Compound, Space group, Case, Theory, Remark, Result, experimental value
Ruddlesden–Popper Li2SrNb2O7, No. 63, -, DFT-PBE, -, lattice constant a 18.24 Å; lattice constant b 5.633 Å; lattice constant c 5.622 Å; density 4.592 g/cm³; mean distance to the nearest neighbour 2.017 Å; shortest distance from O to its first shell of neighbours 1.869 Å, "a = 18.007, b = 5.598, c = 5.592 Å (diffraction, on the paper's own axes)"
ordered AlAs0.25Sb0.75, No. 38, -, PET-MAD-S 1.6 (machine-learned potential), -, shear modulus (Hill average) 29.03 GPa; Young's modulus (Hill average) 73.85 GPa; Poisson's ratio (Hill average) 0.272; Vickers hardness (empirical estimate) 4.383 GPa; longitudinal speed of sound in a polycrystal 4.763 km/s; transverse speed of sound in a polycrystal 2.665 km/s, -
ZnO, -, -, PET-OMat-S+D3(BJ) (machine-learned potential), without LO-TO splitting, highest zone-center phonon frequency 530 cm⁻¹, "highest zone-centre phonon = 551.7 cm⁻¹ (single crystal, 10 K, inelastic neutron scattering)"
Sb2SSeTe, -, "sheet, +3% biaxial strain in its plane", r2SCAN+D3(BJ), doubtful, ionization potential 5.27 eV, -
SbB5N6, No. 156, -, MACE-MPA-0 (machine-learned potential), without LO-TO splitting, highest zone-center phonon frequency 1180 cm⁻¹, -
HfZrN, No. 65, -, PW91, -, density of states within about 0.2 eV of the Fermi level 0.459 states/eV per atom, -
Pb2CdCl6, No. 156, -, DFT (LDA), -, bulk modulus 24 GPa, -
ordered Hf0.125Ti0.875Si, No. 6, -1.5% isotropic strain within the (001) plane, DFT-PBE, -, density of states within about 0.4 eV of the Fermi level 0.393 states/eV per atom, -
MnCl3, P3212, -, PBE0, not the ground state, largest spin moment on one atom 3.739 μB, -
HfSiO4, F-43m, on the lattice of TiSiO4, DFT-PBE, without LO-TO splitting, highest zone-center phonon frequency 1233 cm⁻¹, "unstrained HfSiO4 (I41/amd): highest zone-centre phonon = 1022 cm⁻¹ (powder, Raman spectroscopy)"
β-GaS, P63/mmc, "+4.5% biaxial strain in the (0001) plane, other dimensions held", PBE+D3, -, lowest optical phonon at the zone centre (negative if imaginary) 18.40 cm⁻¹, -
SiC, Imm2, -, GFN1-xTB (tight binding), -, volume 11.5 Å³ per atom, "SiC (24-layer polytype, R3m): volume = 10.37 Å³/atom (diffraction)"